{"compound": "rhombohedral MoBO3", "space_group": "R-3c", "method": "r²SCAN+U", "E(lowest non-altermagnetic order) − E(lowest altermagnetic order) [meV per magnetic atom]": -3.8}
{"compound": "rhombohedral CrBO3", "space_group": "R-3c", "method": "r²SCAN+U", "V/N [Å³/atom]": 8.7, "experiment": "volume = 8.59 Å³/atom (diffraction)"}
{"compound": "triclinic Co2BPSe6", "space_group": "P-1", "method": "r²SCAN+rVV10", "net spin moment [μ_B/atom]": 0.00}
{"compound": "TiAg5Hg", "space_group": "P4/nmm", "method": "r2SCAN", "V/N [Å³/atom]": 17.7}
{"compound": "LaCo2Ir2B4", "space_group": "P-4", "system": "(110) surface", "method": "r2SCAN", "surface energy γ [J/m2]": 1.88}
{"compound": "PdTiO4", "space_group": "I41md", "method": "r²SCANh", "computed band-gap energy [eV]": 1.77}
{"compound": "orthorhombic InNbO4", "space_group": "Pnc2", "method": "r2SCAN", "ρ [g cm⁻³]": 6.19, "cohesive energy (E_coh) [eV per atom]": 5.85}
{"compound": "rhombohedral Mn3Ir8PtB4", "space_group": "R3m", "method": "r2SCAN", "max. atomic moment [μB]": 3.99, "magnetisation μ_0M [T]": 0.00, "absolute spin polarisation at the Fermi level [%]": 0.00, "energy by which FM order is favored over the best competing order [meV per magnetic atom]": -95}